Calculated properties

Formula  Space group  Case  Theory  Remark  Result  expt.
ZnY2ScN  P4/mmm  -  optB88-vdW  doubtful: it includes the strain energy of another functional's geometry  formation energy from the elements -1.01 eV per atom  -
H6 Li1 Lu1 Ru1  F-43m, no. 216  -  PET-OMAD-S (machine-learned potential)  -  formation energy from the elements -0.46 eV per atom  -
F4 V1  P2_1/c, no. 14  -  MN15  -  total magnetic moment per atom 0.20 Bohr magnetons per atom  -
Re3 Si4  I4/mmm, no. 139  at 4 GPa  SG4  -  density of electronic states g(E) within roughly 0.2 eV on either side of the Fermi level 0.383 states/eV per atom  -
Cu1 N1 Y3  Pm-3m, no. 221  -  PET-MAD-S 1.6 (machine-learned potential)  -  V/N 21.2 A^3/atom  -
Cl5 In1 K2  C2, no. 5  -  PET-MAD-S 1.6 (machine-learned potential)  without LO-TO splitting  ω_max(Γ) 299 cm-1  -
Se1 Sn1 Sr2 Te3  Ama2, no. 40  -  r²SCAN  without LO-TO splitting  ω_max(Γ) 208 cm-1  -
Ir1 Si1 Ta1  F-43m, no. 216  -  HSE  -  calculated band gap E_g 1.26 eV  -
rhombohedral Bi2Se3  -  +2.4% axial strain along [11-20] at fixed cross-section  optB88-vdW  -  calculated min. direct gap 0.200 eV  unstrained Bi2Se3 (rhombohedral tetradymite, R-3m): band gap 0.22 eV (10 K, luminescence)
In2 Te5  I4/m, no. 87  -  LDA  -  elastic tensor component C13 11.40 GPa; elastic tensor component C33 60.96 GPa; elastic tensor component C44 14.32 GPa; ν_VRH 0.220; polycrystalline longitudinal sound velocity 2.755 km s⁻¹; transverse wave speed c_T in a polycrystalline solid 1.650 km s⁻¹  -
Ga3 Ge3 S1 Sb3 Se2  P31m, no. 157  -  SevenNet-0+D3(BJ) (machine-learned potential)  -  formation energy from the elements -0.27 eV per atom  -
O2 Sn1  Cc, no. 9  -  SCAN  -  V/N 21.9 A^3/atom  O2 Sn1 (P42/mnm): volume 11.91 Å³/atom (diffraction)
Cu3 In1  P-6m2, no. 187  -  GGA-PBEsol  -  V/N 14.3 A^3/atom  -
As1 C1 Ti1 W1  P6_3mc, no. 186  -  r²SCAN-L  -  V/N 13.4 A^3/atom  -
Ag2 Ca1 In1  Fm-3m, no. 225  at 3 GPa  PET-MAD-S 1.6 (machine-learned potential)  -  lowest optical phonon frequency at Γ (imaginary shown as negative) 84.25 cm-1  -
HfTiW6  Cmmm  -  GGA-PBEsol  -  crystal density 17.21 g/cm^3; mean nearest-neighbor separation 2.737 Å; a-axis lattice constant 6.324 Å; unit-cell edge length b 9.021 Å; length of lattice vector c 4.497 Å; average distance from the W site to the atoms in its nearest-neighbour shell 2.837 Å  -
Mg3 N2  R-3c, no. 167  -  PET-OMat-S (machine-learned potential)  -  V/N 12.3 A^3/atom  -
Ag1 Lu1 O1 S1  Cmme, no. 67  -  GGA-PBEsol  without LO-TO splitting  ω_max(Γ) 539 cm-1  -
Ga1 In3 P3 Sb1  R3m, no. 160  uniaxially strained by -3% along [1-100]  r²SCAN  -  lowest optical phonon frequency at Γ (imaginary shown as negative) 38.85 cm-1  -
BaCoNiP2  I-4m2  -  r²SCAN  -  V/N 18.1 A^3/atom  -
Cd1 Ti8 Zn1  Cmmm, no. 65  -  HSE  -  calculated band gap E_g 0.00 eV  -
Hf2RhNi  P4/mmm  -  vdW-DF-cx  -  density of electronic states g(E) within roughly 0.2 eV on either side of the Fermi level 0.961 states/eV per atom  -
Mg1 O2 S2 Zn3  Pmm2, no. 25  -  HSE  -  calculated band gap E_g 2.37 eV  -
AuVO3  Cm  -  GGA-PBEsol  -  Debye temperature from elastic constants 245.5 K  -
Cd1 Pb3 Sn1 Te5  R3m, no. 160  -  optB86b-vdW  doubtful: the gap is so narrow that the bands may be inverted  direction-averaged hole mass m_h (harmonic mean) 0.176 m_e  -
Au3 Hf2 Li1  P4mm, no. 99  in the unit cell of Hf2Au3Cu  OFR2  -  calculated band gap E_g 0.00 eV  -
ZnHgTi2O6  R3  +2.4% uniaxial strain along [0001]  SCAN+rVV10  -  strain energy 3.063 meV/atom; stress along the uniaxial loading direction (positive for tension) 3.984 GPa  -
Ag3 Br1 Cl3 Na1  P4/mmm, no. 123  -  r²SCAN+D3(BJ)-ATM  -  V/N 21.9 A^3/atom  -
TiCu2Al  P4mm  -  GGA-PBEsol  -  bulk resistivity × MFP, directional mean 10.43 10⁻¹⁶ Ω m²; ρλ figure of merit for basal-plane transport 10.78 10⁻¹⁶ Ω m²; (ρλ)_c 9.801 10⁻¹⁶ Ω m²; ν_VRH 0.349; polycrystalline longitudinal sound velocity 5.678 km s⁻¹; transverse wave speed c_T in a polycrystalline solid 2.733 km s⁻¹  -
BaFe2Si2N  I4/mmm  -  MACE-MPA-0 (machine-learned potential)  -  compression modulus 92 GPa  -
Ba1 Br2 Ca1 F2  P4mm, no. 99  -  LDA  doubtful: it includes the strain energy of another functional's geometry  formation energy from the elements -3.32 eV per atom  -
Al3 In1 Sb4  P3m1, no. 156  (11-20) plane strained biaxially by +3%  r²SCAN  -  V/N 32.2 A^3/atom  -